First-principles data

orthorhombic BaSrZr2O6 in Imm2, pressurized to 16 GPa / r²SCAN+rVV10 / theoretical band gap E_g 4.3 eV
hexagonal osmium in P63/mmc / DFT (PBEsol) / average volume per atom 14 Å^3/atom [observed: volume = 13.98 Å³/atom (diffraction)]
rhombohedral Cu4MnFe3O8 in R-3m / PBE+U / largest atomic spin magnetic moment 4.290 μ_B
orthorhombic HCrO2 in Cmcm / MACE-MPA-0 (machine-learned potential) / average volume per atom 9 Å^3/atom [observed: HCrO2 (Pmn21): volume = 7.82 Å³/atom (diffraction)]
cubic manganese ditelluride in Pa-3 / hybrid DFT (HSE06) / largest atomic spin magnetic moment 4.086 μ_B [observed: ordered moment = 5 μB (cubic, for Mn, 4.2 K)]
monoclinic Sn3Ge5 in Pm, +4.5% shear deformation between [100] and [010] / PBEsol0 / theoretical direct band gap 1.070 eV
PbNdZnTaO6 in F-43m, at 10 GPa / DFT (PBE) / cell parameter a 7.911 Å / volumetric mass density 9.306 g/cc / mean NN distance 2.129 Å / minimum distance from O to its nearest neighbors 1.957 Å / maximum first-shell O–neighbour separation r_max 1.999 Å / dilatation ΔV/V -5.660 %
orthorhombic W2HfVS8 in Pmm2 / vdW-DF-cx / average volume per atom 18 Å^3/atom
Al3PAs2 in Cm / DFT (PBEsol) / average volume per atom 22 Å^3/atom
trigonal elemental selenium in P3121, uniaxial strain ε = -1% along [11-20] / PBE+D3(BJ) / ⟨ε_⊥⟩ 0.231 %
Cs4As3Cl3 in Cm / DFT (PBEsol) / average volume per atom 40 Å^3/atom
rhombohedral LaYScAlO6 in R3, (10-10)-plane biaxial strain: +1.6% / DFT (r2SCAN) / unit-cell parameter c 13.55 Å / volumetric mass density 5.462 g/cc / mean NN distance 2.018 Å / minimum distance from O to its nearest neighbors 1.904 Å / maximum first-shell O–neighbour separation r_max 2.299 Å / ε_zz (z normal to the (10-10) plane) -1.027 %